| formula | symmetry | system | functional | remark | result | experiment |
|---|---|---|---|---|---|---|
| α-KHF2 | I4/mcm | - | r2SCAN+rVV10 | - | highest Γ-point phonon frequency including LO-TO splitting 1714 cm⁻¹ | - |
| wolframite InTaO4 | P2/c | - | PBE+D3 | - | C33 286 GPa; C44 73.6 GPa; C66 67.7 GPa | - |
| Ni₃₁Si₁₂ (nickel silicide) | P321, #150 | - | AM05 | - | Ni spin moment 0.00 Bohr magnetons | - |
| BaIn₂O₄ (barium indium oxide) | P2₁/c, #14 | - | vdW-DF3-opt2 | - | mean atomic volume 15 A^3/atom | volume 14.68 Å³/atom (diffraction) |
| zincite (zinc oxide) | - | - | r2SCAN | - | C44 38.9 GPa; C66 41.8 GPa | C44 42.47 GPa (hexagonal, single crystal, 298 K), C66 44.3 GPa (hexagonal, class 6mm) |
| rock-salt SrSe | Fm-3m | - | r2SCAN | - | Poisson's ratio of a randomly oriented polycrystal 0.227; C12 15.5 GPa; C13 15.5 GPa; C44 23.1 GPa; C66 23.1 GPa | - |
| chromium(III) oxychloride | Pmmn, #59 | - | LAK | - | C33 54.3 GPa; C44 17.3 GPa; C66 64.9 GPa | - |
| α-phosphorus sesquisulfide | - | - | HSE06+D3 | - | mean atomic volume 23 A^3/atom | volume 24.29 Å³/atom (diffraction) |
| HgCl | I4/mmm | - | r2SCAN-L | - | heat of formation -0.7 eV atom⁻¹ | formation enthalpy -265.22 kJ/mol for Hg2Cl2 (298 K) |
| zircon-type lutetium orthovanadate | I4₁/amd, #141 | - | LDA | - | highest Γ-point phonon frequency including LO-TO splitting 977 cm⁻¹ | - |
| rock-salt sodium chloride | - | r²SCAN-relaxed geometry | G₀W₀@r2SCAN | - | calculated energy gap 8.7 eV | band gap 8.5 eV (NaCl structure, approximate value) |
| magnetite (iron(II,III) oxide) | - | - | vdW-DF-cx | the same as without the splitting, since it is a metal in vdW-DF-cx | highest Γ-point phonon frequency including LO-TO splitting 624 cm⁻¹ | - |
| fluorite-type AuIn₂ | - | - | SCAN | - | mean atomic volume 23 A^3/atom | volume 22.91 Å³/atom (diffraction) |
| CsCl-type YMg | - | - | SCAN | - | mean atomic volume 27 A^3/atom | volume 27.65 Å³/atom (diffraction) |
| wolframite-type magnesium tungstate | P2/c, #13 | - | revTPSS | - | mean atomic volume 11 A^3/atom | volume 11.00 Å³/atom (diffraction) |
| ferrosilite (ferrous metasilicate) | Pbca, #61 | - | revPBE+D3 | D3 may have made this false; it relaxed far from the starting structure | cell parameter a 5.321 angstrom; cell parameter along the b axis 19.127 angstrom; c-axis length 8.920 angstrom | a = 5.237, b = 18.418, c = 9.078 Å (297 K, diffraction, on the paper's own axes) |